PBE predicts that a (001) slab of cobalt monoboride (CoB) (space group Pnma) (film thickness 7.8 Å) has a density of states within about 0.2 eV of the Fermi level of 0.730 states/eV per atom.
PBE predicts that a (11-20) slab of ordered In0.5Ga0.5As (space group P3m1) (film thickness 4.2 Å) has an ionization potential of 5.40 eV.
LDA predicts that the N_{O} defect (site 3 of 3) in thallium(I) metavanadate (TlVO3) (space group Pbcm) (site fraction 1/24) (remark: doubtful: it includes the strain energy of another functional's geometry) has a substitution energy of 4.65 eV.
PBEsol predicts that Ge2BiSbTe5 (space group Cm) has a mean distance from Te to its 4 nearest neighbours of 3.000 Å.
HSE06+D3(BJ)-ATM gives the Cd_{i}^{0} defect in ordered Mg0.125Cd0.375Zn0.5O (space group Cm) (32-atom host supercell) a calculated widest gap near the Fermi level of 0.837 eV and a calculated gap between filled and empty levels of 0.837 eV.
r2SCAN predicts that the Cd_{Na} defect (site 2 of 3) in NaAgCl2 (space group P3m1) (dopant: Cd, 16.7%) (remark: doubtful: the moment doesn't fit the electron count, so bands are partly filled on this k-mesh) has a calculated widest gap near the Fermi level of 0.575 eV and a calculated gap between filled and empty levels of 0.000 eV.
PBE predicts that α-cristobalite SiO2 (space group P41212) has a volume of 15.3 Å³/atom. When it is measured, the volume is 14.35 Å³/atom (diffraction).
HSE03 gives the Mg_{Na} defect (11-fold site) in hexagonal trisodium antimonide (site fraction 1/18) (remark: doubtful) a net spin moment of the cell of 0.500 μB and a largest spin moment on one atom of 0.010 μB.
PBE predicts that ordered GaP0.5As0.5 (space group P3m1) (remark: doubtful: it includes the strain energy of another functional's geometry) has a formation energy of -0.34 eV/atom.
WC gives the Cl_{C} defect (site 2 of 4) in Zr2CN (space group Pm) (dopant: Cl, 25%) a density of states within about 0.4 eV of the Fermi level of 0.353 states/eV per atom.
revPBE gives HfTi2N2O (space group I4mm) (remark: doubtful: it includes the strain energy of another functional's geometry) a formation energy of -1.87 eV/atom.
r2SCAN+D4 predicts that beta-K2CO3 (space group C2/c) has a calculated widest gap near the Fermi level of 4.612 eV and a calculated gap between filled and empty levels of 4.612 eV.
GFN1-xTB (tight binding) gives a sheet of BP a highest zone-centre vibration of the computed cell of 908.2 cm⁻¹.
PBEsol predicts that a (010) slab of Al2AsN (space group Cm) (film thickness 5.4 Å) has an ionization potential of 4.87 eV.
PBE gives a 2D slab of W2NbReS8 an electron affinity of 4.02 eV.
PBE gives a (110) slab of ScGa (space group Pm-3m) (film thickness 14.2 Å) a work function of 3.79 eV.
WC predicts that a (010) slab of LiCoF4 (space group P2_1/c) (film thickness 9.6 Å) (remark: not the ground state; doubtful: it includes the strain energy of another functional's geometry) has a surface energy of 0.46 J/m2.
PBE predicts that a (001) slab of NaCl-type caesium chloride (film thickness 7.1 Å) has an ionization potential of 5.76 eV. In the lab, CsCl (Pm-3m) shows an ionisation energy of 7.71 eV (photoelectric threshold).
MACE-MPA-0 (machine-learned potential) predicts that ordered YSc0.5In0.5N2 (space group Cm) has a lowest optical phonon at the zone centre (negative if imaginary) of 108.8 cm⁻¹.
PBE gives the V_{As}^{0} defect in ordered LiZn0.25Cd0.75As (space group P-43m) (24-atom host supercell) a mean outward shift of the defect site's first shell of neighbours of -0.029 Å and a largest shift of a host atom of 0.409 Å.
WC gives a (11-20) slab of ScVC2 (space group R-3m) (film thickness 4.6 Å) (remark: doubtful: it includes the strain energy of another functional's geometry) a surface energy of 3.13 J/m2.
MACE-MPA-0 (machine-learned potential) gives a neutral Ru vacancy in RuNbO4 (space group Cmmm) (24-atom cell, from the pure elements) a formation energy of 0.73 eV.
LDA gives a (100) slab of Cs2PdI6 (space group I4/mmm) (film thickness 17.7 Å) (remark: doubtful: it includes the strain energy of another functional's geometry) a surface energy of 0.18 J/m2.
MACE-MPA-0 (machine-learned potential) gives InAlO3 (space group C2/m) a lowest optical phonon at the zone centre (negative if imaginary) of 78.73 cm⁻¹.
PET-OMat-S (machine-learned potential) gives CrCo2Al (space group Fm-3m) a volume of 11.6 Å³/atom.
LAK gives a (110) slab of YLuN2 (space group P4/mmm) (film thickness 4.7 Å) a calculated band gap of 0.98 eV.
r2SCAN predicts that a (110) slab of RuIrSi2 (space group P4/mmm) (film thickness 6.3 Å) has a surface energy of 0.84 J/m2.
HSE06@PBE gives a (100) slab of theta-aluminium oxide (film thickness 5.7 Å) an electron affinity of 2.34 eV. Measurements on Al2O3 (phase not stated) find an electron affinity of 1 eV.
PET-OMat-S (machine-learned potential) predicts that CsCl-type LiAg has a highest zone-centre vibration of the computed cell of 325.3 cm⁻¹.
HSE06 predicts that a (11-20) slab of rhombohedral germanium(II) telluride (film thickness 8.4 Å) has an ionization potential of 5.07 eV.
r2SCAN+D3(BJ) gives the Sn_{Mo} defect (next to 3 S and 3 Se) in ordered MoS0.5Se1.5 (space group P-3m1) (site fraction 1/12) (remark: doubtful: the moment doesn't fit the electron count, so bands are partly filled on this k-mesh) a net spin moment of the cell of 0.981 μB and a largest spin moment on one atom of 0.337 μB.
LDA gives a neutral In vacancy in InGa2AlO6 (space group R3) (40-atom cell) a net spin moment of the cell of 3 μB and a largest spin moment on one atom of 0.358 μB.